formula & symmetry & case & functional & remark & result & experiment \\
\hline
tetragonal Fe$_2$Pt$_3$Pd$_3$ & P4mm & - & TPSS & - & calculated band gap 0.00 eV & - \\
orthorhombic Li$_4$Mn$_4$PAs$_3$ & Amm2 & - & MACE-MPA-0 (machine-learned potential) & - & formation energy -0.54 eV/atom & - \\
rhombohedral Cd$_2$Zn$_3$SeTe$_4$ & R3m & uniaxial [1-100] strain of -1.6% & DFT-LDA & - & calculated smallest direct gap 0.395 eV & - \\
cubic SrCaHfAlO$_6$ & F-43m & -3% isotropic strain within the (001) plane & optB88-vdW & - & calculated band gap 0.00 eV & - \\
trigonal Cu$_3$Mg & P-3m1 & at 2 GPa & DFT-LDA & - & lattice constant a 2.649 Å; lattice constant c 8.185 Å; density 7.176 g/cm³; mean distance to the nearest neighbour 2.511 Å & - \\
TiTaS4 & P-6m2 & - & PBE+D3(BJ) & - & density 5.324 g/cm³; mean distance to the nearest neighbour 2.448 Å; lattice constant a 3.304 Å; lattice constant c 11.78 Å; mean distance from the Ta site to its 6 nearest neighbours 2.469 Å & - \\
tetragonal Ge$_2$SnMgO$_4$ & P4mm & - & HSE06@PBE & - & calculated band gap 2.10 eV & - \\
orthorhombic BaPbTi$_2$O$_6$ & Amm2 & +1.5% biaxial (001) strain at constant perpendicular cell length & GGA-PBE & - & hole mass (harmonic mean over directions) 1.481 m_e; energy relative to the unstrained cell 5.960 meV/atom; mean in-plane stress, positive in tension 4.688 GPa & - \\
Ag2SiO3 & Cmcm & - & GGA-PBEsol & - & hole mass (harmonic mean over directions) 1.135 m_e & - \\
cubic Li$_3$Zn & Fm-3m & - & PET-OMat-S (machine-learned potential) & - & bulk modulus 22 GPa & - \\
InGaP2 & P3m1 & +2.4% biaxial strain in the (0001) plane & GFN1-xTB (tight binding) & without LO-TO splitting & highest zone-center phonon 329 cm-1 & unstrained InGaP2 (alloy, F-43m): highest zone-centre phonon 372 cm⁻¹ (infrared transmission) \\
tetragonal Fe$_5$Co$_4$Pd & P4/m & - & GGA-PBEsol & - & formation energy 0.02 eV/atom & - \\
Br2Cs4FH & #65 & -3.6% biaxial strain in the (010) plane & CHGNet 0.3.0+D3(BJ) (machine-learned potential) & - & volume 35.1 Å³/atom & - \\
orthorhombic Mg$_5$Cd$_3$S$_8$ & P222 & +1% axial strain along [100] at fixed cross-section & r²SCAN & - & calculated band gap 2.94 eV & - \\
orthorhombic Mn$_2$CoPtNi$_4$ & Pmm2 & - & GGA-PBE & - & calculated band gap 0.00 eV & - \\
FeGeSi & Cmmm & -1% biaxial strain in the (001) plane & GGA-PBEsol & - & longest distance from Fe to its first shell of neighbours 2.522 Å; strain normal to the (001) plane 0.583 % & - \\
rhombohedral SbInSe$_2$Te & R3m & - & HSE03 & doubtful: the step to a band edge, which was taken from another method's bands, may not hold here & calculated band gap 0.32 eV & - \\
SiSeH2 & P4/mmm & - & GGA-PBEsol & - & calculated band gap 0.00 eV & - \\
rhombohedral Sn$_2$Si$_3$C$_4$Ge & R3m & at 4.5 GPa & rev-vdW-DF2 & - & density of states within about 0.2 eV of the Fermi level 0.200 states/eV per atom & - \\
hexagonal Ti$_3$Ni$_3$GeSi$_2$ & P-62m & at 12 GPa & GGA-PBEsol & - & lattice constant a 5.952 Å; lattice constant c 3.615 Å; density 6.714 g/cm³; mean distance to the nearest neighbour 2.362 Å; mean distance from the Ni site to its 12 nearest neighbours 2.594 Å & - \\
tetragonal BaTe$_2$ (barium ditelluride) & I4/mcm & +1% isotropic strain within the (001) plane & PBE0 & - & calculated band gap 1.66 eV & - \\
hexagonal K$_3$Mo$_2$O$_7$Br & P6$_3$/mmc & - & TPSS & - & hole mass (harmonic mean over directions) 7.253 m_e & - \\
tetragonal Co$_3$Pt$_2$Ni$_2$ & I4/mmm & - & EAM (force field) & - & volume 11.9 Å³/atom & - \\
hcp aluminum & - & - & GGA-PBEsol & - & bulk modulus 79 GPa & Al (Fm-3m): bulk modulus 75.2 GPa (isothermal) \\
trigonal InBNAs & P3m1 & - & DFT-LDA & - & density of states within about 0.2 eV of the Fermi level 0.418 states/eV per atom & - \\
4H-silver & P6$_3$/mmc & P63/mmc symmetry prior to optimization & r²SCAN & doubtful & mean Fermi velocity 14.40 10⁵ m/s & - \\
orthorhombic Hg4SSeTe2 & #25 & - & PET-OMat-S (machine-learned potential) & - & volume 26.2 Å³/atom & - \\
hcp Ni & P63/mmc & +0.8% uniaxial strain along [1-100] & DFT-LDA & doubtful & mean Fermi velocity 1.983 10⁵ m/s & - \\
Cu6TaVSe8 & P-4m2 & - & GGA-PBEsol & - & electron effective mass 1.30 m_e & - \\
Sn3SiO8 & R-3 & - & vdW-DF-cx & - & formation energy -1.81 eV/atom & - \\
orthorhombic ZrPdSi$_2$ & Pmn2$_1$ & - & GGA-PBEsol & - & lattice constant a 4.000 Å; lattice constant b 5.842 Å; lattice constant c 5.272 Å; density 6.841 g/cm³; mean distance to the nearest neighbour 2.561 Å; shortest distance from Si to its first shell of neighbours 2.494 Å & - \\
Cu2InAlO4 & P-3m1 & - & r2SCAN+D3(BJ) & - & formation energy -1.70 eV/atom & - \\